Compound  Space group  Case  Method  Result  observed
Ta₂NbN₃S₃  P-1, triclinic  -  r2SCAN  average volume per atom 18.0 Å³/atom  -
sulfur tetrachloride (SCl₄)  Cmmm, orthorhombic  -  HSE06  calculated minimum direct band gap 1.38 eV  -
SrCa₂Sb₂  P-3m1, trigonal  -  r2SCAN+rVV10, averaged at 300 K  direction-averaged hole mass 0.65 m₀  -
GaN4O4F7  P1  -  r2SCAN+D4  enthalpy of formation -1.10 eV per atom  -
Nb₅Co₃B₁₀  C2/m, monoclinic  -  r2SCAN  mean linear thermal expansion coefficient at 300 K within the full quasi-harmonic approximation (r2SCAN) 5.9 10⁻⁶/K; r²SCAN fraction of the positive part of CTE(300 K) compensated by modes with γ_i < 0 0.0 %  -
Rb₂Pd₃S₄  Fddd, orthorhombic  -  perturbation theory (r2SCAN)  ε_∞ used in AMSET 6.0  -
1T-palladium ditelluride  -  -  r2SCAN  electron-phonon resistivity at 300 K along the direction of highest conductivity 22.09 micro-ohm cm; ratio of the resistivity along the least conductive direction to that along the most conductive 1.20; Ziman resistivity ρ_e-ph at T = 77 K (r²SCAN) 4.83 micro-ohm cm; phonon-limited (1/ρ)(dρ/dT) at T = 300 K from r2SCAN 0.345 % per K; r2SCAN Drude scattering time τ at 300 K 7.3 fs; plasma energy ħω_p (r2SCAN) 5.34 eV  plasma energy 4.5 eV (in the basal plane, 10 K, infrared reflectivity)
Sb16O23  P-421m  gap: HSE06, wavelength: 589, thickness: 500  r2SCAN with independent particles and HSE06's gap, where absorption reaches 1 per μm  photon energy at which the absorption coefficient reaches 1 μm⁻¹ 3.09 eV  -